AM05 run on BaO6Br2 [No. 15] finished: volume = 17.2 A^3/atom [experimental value: volume = 17.99 Å³/atom (diffraction)]
optPBE-vdW run on Zr2Rh2GaAl [No. 187] finished: volume = 16.9 A^3/atom
PET-MAD-S 1.6 (machine-learned potential) run on Ga4AlP2As3 [No. 44], biaxial ε∥ = -1.2%, (010) plane finished: volume = 21.4 A^3/atom
HSE run on Ru7Ga3 [C2/m] finished: volume = 13.6 A^3/atom
PET-OMat-S (machine-learned potential) run on MgRh4ZnGa2 [No. 123], P4/mmm ordering, 67% unlike pairs finished: volume = 14.1 A^3/atom
HSE run on Mn5Ga2Ge [I-4m2], -2% biaxial strain in the (001) plane (remark: not the ground state) finished: volume = 16.2 A^3/atom
PBEsol+D3(BJ) run on zincblende beryllium sulfide finished: volume = 13.9 A^3/atom
SevenNet-l3i5 (machine-learned potential) run on AlHf2NbO8 [No. 119], biaxial ε∥ = -1.6%, (001) plane finished: volume = 12.1 A^3/atom
GGA-PBEsol run on CdPo (cadmium polonide) [No. 216] finished: volume = 37.4 A^3/atom [experimental value: volume = 37.01 Å³/atom (diffraction)]
HSE run on RbClF6 [No. 166] finished: volume = 16.9 A^3/atom
MACE-MPA-0 (machine-learned potential) run on CaF2-type iron disilicide, biaxial ε∥ = +1%, (111) plane finished: volume = 13.2 A^3/atom [experimental value: unstrained FeSi2 (P4/mmm): volume = 12.47 Å³/atom (diffraction)]
GGA-PBEsol run on Fe2CoNi9 [No. 123] finished: volume = 10.5 A^3/atom
GGA-PBEsol run on zircon lutetium orthovanadate, +0.5% uniaxial deformation along [110] finished: volume = 12.7 A^3/atom [experimental value: unstrained LuVO4 (I41/amd): volume = 12.80 Å³/atom (298 K, diffraction)]
GGA-PBEsol run on Sr2NbN3 [No. 15], biaxial ε∥ = -1%, (001) plane finished: volume = 17.1 A^3/atom
r²SCAN run on RaPdCl6 [R-3m] finished: volume = 26.4 A^3/atom
SevenNet-l3i5 (machine-learned potential) run on NbMoW2Ru4Co8 [No. 107] finished: volume = 12.8 A^3/atom
PET-OMAD-S (machine-learned potential) run on In4NPBi2 [No. 156] finished: volume = 25.6 A^3/atom
PET-OMAD-S (machine-learned potential) run on La2InO2 [No. 139], biaxial ε∥ = -0.8%, (001) plane finished: volume = 23.0 A^3/atom
N12 run on La2GaTe [No. 123] finished: volume = 31.4 A^3/atom
GGA-PBEsol run on Pb4STe3 [R-3m], R3m order with 25% unlike pairs finished: volume = 31.3 A^3/atom
LDA run on RbLi2BrCl2 [Immm] finished: volume = 22.4 A^3/atom
GGA-PBEsol run on Cu3Bi [No. 139] finished: volume = 15.4 A^3/atom
PET-OMat-S (machine-learned potential) run on HfZr2Ru4Ge2Si2 [No. 71] finished: volume = 16.2 A^3/atom
GGA-PBEsol run on brannerite-type zinc metavanadate, biaxial ε∥ = +1.5%, (010) plane finished: volume = 11.1 A^3/atom [experimental value: unstrained ZnV2O6 (C2): volume = 11.07 Å³/atom (diffraction)]